[LDA] Pu2Rh2In (space group P4/mbm), +2.4% uniaxial strain along [100]: net moment = 1.91 μB per atom
[GFN1-xTB (tight binding)] Chevrel-phase Mo₃Se₄: volume = 22.9 Å³ per atom [expt.: volume 21.06 Å³/atom (diffraction)]
[PBEsol+D3(BJ)] C₈H₈N₂O₂ (space group #15), under 3 GPa pressure (remark: doubtful): hole mass (harmonic mean over directions) = 2.500 m_e
[HSE06+D3(BJ)] Ta₂Se (space group #129), biaxial ε∥ = -1%, (001) plane: volume = 17.0 Å³ per atom [expt.: unstrained Ta2Se (P4/nmm): volume 18.67 Å³/atom (diffraction)]